{"formula": "tetragonal K₂Ba₂BiSb", "sg": "No. 115", "case": "(100) in-plane biaxial strain of -1.5%", "xc": "DFT-PBEsol", "volume per atom [Å^3/atom]": 45.2}
{"formula": "orthorhombic burnt lime", "sg": "No. 63", "xc": "rigid-ion Morse (force field)", "volume per atom [Å^3/atom]": 14.8, "measured": "CaO (Fm-3m): volume 13.94 Å³/atom (298 K, diffraction)"}
{"formula": "tetragonal SnGeS₄", "sg": "No. 82", "xc": "DFT-PBEsol", "volume per atom [Å^3/atom]": 25.6}
{"formula": "face-centered cubic palladium", "case": "+2.4% uniaxial strain parallel to [110]", "xc": "EAM (force field)", "volume per atom [Å^3/atom]": 14.8, "measured": "unstrained Pd (Fm-3m): volume 14.75 Å³/atom (diffraction)"}
{"formula": "rhombohedral Pb₂CdSnTe₄", "sg": "No. 160", "case": "-1% uniaxial strain parallel to [0001]", "xc": "DFT-PBEsol", "volume per atom [Å^3/atom]": 31.0}
{"formula": "monoclinic InGa₂AlP₃Sb", "sg": "No. 8", "xc": "SG4", "volume per atom [Å^3/atom]": 23.3}
{"formula": "α-ditantalum carbide", "case": "(112̄0) in-plane biaxial strain of -0.8%", "xc": "DFT (LDA)", "volume per atom [Å^3/atom]": 13.3, "measured": "unstrained Ta2C (P-3m1): volume 13.77 Å³/atom (293 K, diffraction)"}
{"formula": "AlSb", "sg": "F-43m", "case": "+1.6% biaxial strain in the (110) plane", "xc": "DFT (LDA)", "volume per atom [Å^3/atom]": 29.1, "measured": "unstrained AlSb (F-43m): volume 28.86 Å³/atom (diffraction)"}
{"formula": "trigonal In₃GaSb₂As₂", "sg": "No. 156", "xc": "DFT-PBEsol", "volume per atom [Å^3/atom]": 29.9}
{"formula": "hexagonal TlGaSSe", "sg": "No. 186", "case": "(0001) in-plane biaxial strain of +3.6%", "xc": "SCAN+rVV10", "volume per atom [Å^3/atom]": 26.8}
{"formula": "Ti2W2C3", "sg": "I4/mmm", "xc": "DFT-PBEsol", "volume per atom [Å^3/atom]": 11.3}
{"formula": "orthorhombic Fe₆Ga₃AlV₂", "sg": "No. 71", "xc": "MACE-MPA-0 (machine-learned potential)", "volume per atom [Å^3/atom]": 12.0}
{"formula": "Ta2NbPd", "sg": "P4/mmm", "xc": "r²SCAN+SOC", "volume per atom [Å^3/atom]": 17.1}
{"formula": "tetragonal LuMn₂Si₂", "sg": "No. 139", "xc": "TM", "volume per atom [Å^3/atom]": 14.7}
{"formula": "Sn3Pb3S2Se4", "sg": "C2", "case": "+1% biaxial strain in the (010) plane", "xc": "PET-OMat-S (machine-learned potential)", "volume per atom [Å^3/atom]": 28.4}
{"formula": "orthorhombic Cs₂PbSb₂", "sg": "No. 72", "xc": "HISS", "volume per atom [Å^3/atom]": 49.0}